UAcO4 (#123) by r2SCAN meta-GGA → formation energy from the elements -3.62 eV per atom
rock-salt LuS (Fm-3m) by DFT (PBE) → formation energy from the elements -1.82 eV per atom [measured: formation enthalpy = -416.6 kJ/mol (powder, 298 K, Knudsen effusion mass spectrometry with Gibbs-Duhem integration)]
TiPtAu (P4/nmm) by r2SCAN meta-GGA → formation energy from the elements -0.78 eV per atom
Pt2BaAs2 (#123) by r2SCAN meta-GGA → formation energy from the elements -0.78 eV per atom
Cd(IO3)2 (Aea2) by r2SCAN+rVV10 → formation energy from the elements -0.65 eV per atom
HfCu2Si2 (Immm) by r2SCAN meta-GGA → formation energy from the elements -0.27 eV per atom
Th5Sn4 (P63/mcm) by DFT (PBE) → formation energy from the elements -0.59 eV per atom
Cu2ZrBr6 (R-3) by vdW-DF-cx → formation energy from the elements -0.85 eV per atom